DFT results

## Mn4GeC2As (space group P-6m2)
vdW-DF2 results
density of states within about 0.2 eV of the Fermi level: 0.607 states/eV per atom
spin polarisation near the Fermi level: -36.97 %
largest spin moment on one atom: 2.003 μB

## PtIn2SnO6 (space group R3)
PBEsol results
energy of formation: -1.17 eV/atom

## NaCaIrH6 (space group P4/nmm), +1.6% biaxial strain in the (001) plane, other dimensions held
mBJ results
mean electron mass: 0.71 m_e

## Al2Mg3SiO8 (space group Cm), (010) plane strained biaxially by +0.5%
HSE06+BSE results
refractive index at 589 nm with excitons: 1.787

## CaScZn2Ge2 (space group P-3m1)
MACE-MPA-0 (machine-learned potential) results
energy of formation: -0.51 eV/atom

## HfSiSe (space group P4/nmm)
PBEsol results
volume: 17.6 Å³/atom
expt.: volume = 18.27 Å³/atom (diffraction)

## C10H6Ga2F4N4 (space group C2/m), +1.5% [001] uniaxial strain
r²SCAN+D3(BJ) results
remark: doubtful
hole mass (harmonic mean over directions): 3.424 m_e

## OsLiF6 (space group R-3)
HSE06 results
remark: doubtful: two programs disagree under PBEsol
volume: 13.7 Å³/atom

## InRhNbLi (space group F-43m), at the lattice parameters of LiNbRhAl
HSE06 results
bulk modulus: 230 GPa

## Au2AgAsS4 (space group Pmn21)
MACE-MPA-0 (machine-learned potential) results
bulk modulus: 17 GPa

## Sn2IrMg (space group Cmcm)
revTPSS results
remark: doubtful: it includes the strain energy of another functional's geometry
energy of formation: -0.41 eV/atom

## La3Ru2Ge3 (space group C2/m)
PBEsol results
energy of formation: -0.62 eV/atom